Simulation summary

Mo1 N2 V1 (R-3m, rhombohedral) was studied in PET-OMat-S (machine-learned potential), where its average volume per atom equals 9.5 Å^3/atom.
Within PW91, a two-dimensional crystal of Mo1 Se4 W1 (strained -2% along both in-plane axes) is found to have an electron affinity of 3.72 eV.
Within r2SCAN meta-GGA, Cd1 Hg1 Te2 (P3m1, trigonal) is found to have a heat of formation of -0.37 eV atom⁻¹.
Within DFT (PBEsol), Al1 Ga4 In1 P6 (R3, rhombohedral) (biaxially strained by -1% in the (0001) plane) is found to have an average volume per atom of 20.6 Å^3/atom.
Within DFT (PBEsol), Co1 Ni3 Si8 (Pmmm, orthorhombic) is found to have a lattice parameter a of 3.794 Å, a lattice parameter b of 5.341 Å, a lattice constant c of 7.583 Å, a mass per unit volume of 4.969 g/cm^3, an average nearest-neighbor distance ⟨d_NN⟩ of 2.304 Å and a shortest center-to-vertex distance in the Ni coordination polyhedron of 2.312 Å.
C4 Hf2 Mo1 Nb1 (R3m, rhombohedral) was studied in DFT (PBE), where its average volume per atom equals 11.6 Å^3/atom.
Within PET-OMAD-S (machine-learned potential), Ge1 Nb1 Si3 Ti3 (Pm, monoclinic) ([100] axis strained uniaxially by +1%) is found to have an average volume per atom of 14.9 Å^3/atom.
Within GW (G0W0@PBE), rocksalt lithium chloride (Fm-3m, cubic) (biaxially strained by +2.4% in the (110) plane) is found to have a calculated energy gap of 8.88 eV. When unstrained LiCl (Fm-3m) is measured, the band gap is 9.4 eV.
A sheet of Mo2SeS3 (+2.4% uniaxial strain along a shortest lattice vector, other dimensions held) was studied in DFT (PBEsol) (remark: doubtful), where its electron affinity equals 4.02 eV.
Within DFT (PBEsol), Pb6 Sn1 Te7 (R-3, rhombohedral) is found to have a mass per unit volume of 8.080 g/cm^3, an average nearest-neighbor distance ⟨d_NN⟩ of 3.187 Å, a lattice parameter a of 12.02 Å, a lattice constant c of 11.12 Å and a Te-site bond length averaged over the 6 nearest neighbours of 3.211 Å.
Hf1 O8 Si2 W1 (Imm2, orthorhombic) (biaxially strained by +2% in the (001) plane) was studied in GLLB-SC, where its calculated minimum direct band gap equals 1.219 eV.
Within PBE+D3(BJ), Br4 Cu1 Ga1 (C2/m, monoclinic) ([010] axis strained uniaxially by +0.5%) is found to have a calculated energy gap of 0.34 eV.
C1 N1 Zr2 (P-1, triclinic) was studied in DFT (PBE), where its lattice parameter a equals 3.293 Å, its lattice parameter b equals 5.700 Å, its lattice constant c equals 5.701 Å, its mass per unit volume equals 6.861 g/cm^3 and its average nearest-neighbor distance ⟨d_NN⟩ equals 2.311 Å.
Within PET-OMAD-S (machine-learned potential), Ca2 Ga1 Pb1 (Amm2, orthorhombic) is found to have a heat of formation of -0.52 eV atom⁻¹.
Co4 Cr1 Fe1 Ge2 (R-3m, rhombohedral) was studied in DFT (PBE) (remark: doubtful), where its DOS within ~0.2 eV of E_F equals 0.362 states/eV per atom and its electron spin polarization in an energy window around E_F equals 68.50 %.
tetragonal barium peroxide (I4/mmm, tetragonal) was studied in vdW-DF-cx, where its average volume per atom equals 16.5 Å^3/atom. In experiments on it, the volume is 16.52 Å³/atom (diffraction).
Within DFT (PBEsol), Al1 B1 N2 (Cm, monoclinic) (biaxially strained by -0.8% in the (100) plane) is found to have a strain-induced change in total energy of 2.017 meV per atom and an average in-plane normal stress (+ tensile, − compressive) of -4.337 GPa.
Within DFT (PBE), B2 NbRu (Pm-3m) is found to have an average volume per atom of 15.9 Å^3/atom. Measurements on it find a volume of 16.14 Å³/atom (diffraction).
TiFe (Pm-3m) was studied in r2SCAN meta-GGA, where its DOS within ~0.2 eV of E_F equals 0.188 states/eV per atom and its mean Fermi velocity ⟨v_F⟩ equals 5.999 10⁵ m/s.
Sn2Ge3Si7 (Cm) (+1.5% uniaxial strain along [001]) was studied in GFN1-xTB (tight binding), where its average volume per atom equals 24.1 Å^3/atom.
Within DFT-LDA, Mo1 Se1 Te1 (P-3m1, trigonal) (biaxially strained by -2.4% in the (0001) plane) is found to have an average volume per atom of 20.7 Å^3/atom.
Hf1 S1 Se1 (P3m1, trigonal) was studied in GW (G0W0@PBEsol), where its calculated energy gap equals 1.25 eV.
Al1 As1 In3 P3 (P3m1, trigonal) (ε = +1.5% along [0001], all other strain components zero) was studied in r2SCAN meta-GGA, where its average nearest-neighbor distance ⟨d_NN⟩ equals 2.510 Å, its shortest center-to-vertex distance in the In coordination polyhedron equals 2.550 Å and its maximum first-shell bond length around indium equals 2.657 Å.
Within PET-OMat-S (machine-learned potential), Nb1 O5 Ta1 (Pmn21, orthorhombic) (biaxially strained by +1.5% in the (001) plane) is found to have a strain-induced change in total energy of 4.419 meV per atom and an average in-plane normal stress (+ tensile, − compressive) of 3.176 GPa.
hcp Cu (P63/mmc) was studied in PBE+D3(BJ), where its average volume per atom equals 11.3 Å^3/atom. Experiment gives Cu (Fm-3m) a volume of 11.81 Å³/atom (diffraction).
Within DFT (PBE), B2 N1 P1 (R3m, rhombohedral) is found to have a polycrystalline shear modulus in the Voigt-Reuss-Hill approximation of 180.8 GPa, a Young's modulus (Voigt–Reuss–Hill average) of 419.9 GPa, a second-order elastic constant C11 of 414.8 GPa, a second-order elastic constant C12 of 90.42 GPa and a second-order elastic constant C13 of 68.05 GPa.
As1 Co1 Ni1 P1 (Pmm2, orthorhombic) (under an applied pressure of 8 GPa) was studied in DFT (PBEsol), where its average volume per atom equals 12.2 Å^3/atom.
Al1 In1 O3 (Cm, monoclinic) was studied in PBE+D3(BJ), where its calculated minimum direct band gap equals 1.668 eV.
Within r2SCAN+SOC, CrSi2-type HfSn2 (biaxially strained by +1.2% in the (0001) plane) (remark: doubtful) is found to have a strain-induced change in total energy of 4.387 meV per atom.
In3 K1 P4 Sr1 (P-43m, cubic) was studied in GW (G0W0@PBE), where its calculated minimum direct band gap equals 0.699 eV.
beta-tridymite silicon dioxide (biaxially strained by +2.4% in the (0001) plane) was studied in PBE0@PBE, where its calculated energy gap equals 7.73 eV. Measurements on unstrained SiO2 (phase not stated) find a band gap of 9.0 eV (indirect).
MgAuZn2 (Fm-3m) was studied in PET-OMat-S (machine-learned potential), where its second-order elastic constant C11 equals 70.12 GPa, its second-order elastic constant C12 equals 91.24 GPa and its second-order elastic constant C44 equals 53.94 GPa.